DFT results

Compound & Space group & Theory & Result & expt. \\
\hline
FeSi-type RuGe & - & DFT-HSE06 & calculated band gap E_g 0.65 eV & band gap 0.15 eV (B20 cubic, ceramic, electrical resistivity) \\
CrRb3O8 & I-42m, tetragonal & SevenNet-0+D3(BJ) (machine-learned potential) & bulk modulus B_0 29 GPa & - \\
ScGe2GaTe5 & P3m1, trigonal & optPBE-vdW & atomic volume 29.5 Å³ per atom & - \\
HfV2BaO6 & P4/mmm, tetragonal & DFT-PBEsol & DOS within ~0.2 eV of E_F 0.401 states/eV per atom; spin polarization around the Fermi energy 72.46 %; maximum site-projected spin moment 1.556 μ_B & - \\